We ran HSEsol on anatase titania and found that its theoretical band gap is 3.55 eV. In the lab, it shows a band gap of 3.2 eV (anatase, bulk value).

When AuC₆ (P6/mmm) (at 12 GPa) is calculated with GFN1-xTB (tight binding), the theoretical band gap is 0.00 eV.

We ran PBE+D3(BJ) on TiReS₂Se₂ (P-6m2) and found that its theoretical band gap is 0.00 eV.

We ran GW (G0W0 from PBE) on ordered Si₀.₅Ge₀.₅ (P3m1) (at 4 GPa) and found that its theoretical band gap is 0.82 eV. As measured, Si0.5Ge0.5 (alloy, amorphous) has an optical gap of 1.43 eV (film, hydrogenated a-Si,Ge:H, about 50 at.% Ge, magnetron sputtered, Tauc plot).

We ran PBE0@PBE on Cd₂ZnS₂Se (P3m1) and found that its theoretical band gap is 2.19 eV.

We ran HSE06 hybrid DFT on Sc₂TaNbO₈ (P2) (ε_[100] = -1.2%, uniaxial) and found that its theoretical band gap is 5.25 eV.

We ran DFT (PBE) on ZrReS3Te (P3m1) (+2.4% biaxial strain in the (0001) plane, other dimensions held) and found that its theoretical band gap is 0.00 eV.

We ran HSEsol on ordered Ti₀.₅Zr₀.₅O₂ (R-3m) (at 10 GPa) and found that its theoretical band gap is 3.22 eV. Measurements on Ti0.5Zr0.5O2 (alloy, Pbcn) at ambient pressure find a band gap of 3.65 eV (diffuse reflectance at room temperature).

When ilmenite-type SnMnO3 (R-3) (at 2.5 GPa) is calculated with PBEsol+U, the theoretical band gap is 0.96 eV.

We ran WC on cubic tricobalt tetroxide and found that its theoretical band gap is 0.19 eV.

We ran DFT (PBE) on InGaAl₈Sb₁₀ (Cm) and found that its theoretical band gap is 0.74 eV.

When HfZr3O8 (P-4m2) (+4.5% shear strain between [001] and [110]) is calculated with r²SCAN+rVV10, the theoretical band gap is 4.67 eV.

When ordered Ge₁.₅Si₁.₅N₄ (C2) (-3% isotropic strain within the (100) plane) is calculated with HSE06@PBE, the theoretical band gap is 4.52 eV.

When A-lanthana is calculated with DFT (PBE), the theoretical band gap is 3.85 eV. When it is measured, the band gap is 6.0 eV (approximate).

We ran DFT (PBEsol) on Al₂InGaSe₆ (R3) and found that its theoretical band gap is 0.34 eV.

When lanthanum niobate (LaNbO₄) (P-4m2) is calculated with HSE06@PBE, the theoretical band gap is 3.43 eV. Experimentally, LaNbO4 (monoclinic fergusonite, C2/c) has a band gap of 4.35 eV (powder, UV-vis diffuse reflectance).